Simulation summary

ordered Ga₀.₇₅Al₀.₂₅P₀.₅As₀.₅ (#6), biaxially strained by +1.6% in the (001) plane, cell otherwise fixed; GGA-PBE; mean nearest-neighbour distance 2.426 Å; minimum first-shell distance around P 2.397 Å; maximum distance from P to its first-shell neighbors 2.443 Å
BiVCdO₆ (#2); GGA-PBEsol; formation enthalpy -1.44 eV atom⁻¹
C36 Laves phase Co₂Nb, +2.4% uniaxial deformation along [1-100]; r2SCAN meta-GGA; DOS within ~0.4 eV of EF 1.441 states/eV per atom; energy relative to the unstrained structure 6.803 meV atom⁻¹; uniaxial stress (tension positive) 7.444 GPa
BaCoF4 (Cmc21), -0.5% biaxial strain in the (001) plane; GGA-PBEsol; maximum local spin moment 2.677 μB; energy relative to the unstrained structure 0.307 meV atom⁻¹; average in-plane normal stress (+ tensile, − compressive) -0.435 GPa; vs experimental value: unstrained BaCoF4 (Cmc21): ordered moment 3.4 μB (for Co, 4.7 K)
gamma-silicon nitride (#227); PET-MAD-S 1.6 (machine-learned potential); formation enthalpy -1.14 eV atom⁻¹; vs experimental value: formation enthalpy -776 kJ/mol (powder, oxide melt drop solution calorimetry)
ZnC₂S₄ (#14), -1.5% strain along [001], no Poisson relaxation; r²SCAN+D3(BJ); energy relative to the unstrained structure 0.630 meV atom⁻¹; uniaxial stress (tension positive) -0.641 GPa
Cs3SbAsBr9 (P3m1); PBE+D3(BJ); mean atomic volume 36.0 Å³/atom
Ga4Al2P5Sb (Cm), -0.8% biaxial strain in the (010) plane; GGA-PBEsol (remark: doubtful); average electron effective mass 0.37 m₀
InAlAsBi (#25), strained +3.6% in shear between [010] and [001]; r2SCAN meta-GGA; energy relative to the unstrained structure 3.881 meV atom⁻¹; σ_shear 1.147 GPa
Ta₂HfNiO₈ (#3); MACE-MPA-0 (machine-learned potential); G_VRH 70.61 GPa; VRH Young's modulus 186.2 GPa; ν (Hill average) 0.318; longitudinal wave velocity of the polycrystalline aggregate 5.574 km s⁻¹; vt (polycrystal) 2.879 km s⁻¹; θD^el 421.4 K
BaMn2F7 (C2/c); r2SCAN meta-GGA; net spin moment 0.90 μB/atom
NiCoPd₂O₄ (#12); GGA-PBEsol; net spin moment 0.10 μB/atom
Zn₂MgO₃ (#12), +0.8% uniaxial deformation along [100]; GGA-PBEsol; mh* (harmonic average over directions) 1.233 m₀; energy relative to the unstrained structure 0.382 meV atom⁻¹; uniaxial stress (tension positive) 1.751 GPa
CdSnP₂ (cadmium tin phosphide) (#160), -2.4% uniaxial deformation along [1-100]; PET-MAD-S 1.6 (machine-learned potential); energy relative to the unstrained structure 2.839 meV atom⁻¹; uniaxial stress (tension positive) -1.435 GPa
TaTeSe, 2D sheet, uniaxially strained in-plane by +2.4%, normal to a shortest lattice vector; GGA-PBEsol; DOS within ~0.2 eV of EF 0.871 states/eV per atom; energy relative to the unstrained structure 4.990 meV atom⁻¹; uniaxial membrane stress (negative in compression) 2.079 N/m
CdI2-type hafnium diselenide, at p = 2 GPa; r²SCAN+D3(BJ); cell length a 3.715 Å; cell length c 5.996 Å; D_calc 7.795 g/cm3; mean nearest-neighbour distance 2.653 Å; minimum first-shell distance around Se 2.653 Å; maximum distance from Se to its first-shell neighbors 2.653 Å; vs experimental value: HfSe2 (P-3m1) at ambient pressure: density 7.46 g/cm³; HfSe2 (octahedral coordination, P-3m1) at ambient pressure: a = 3.748, c = 6.159 Å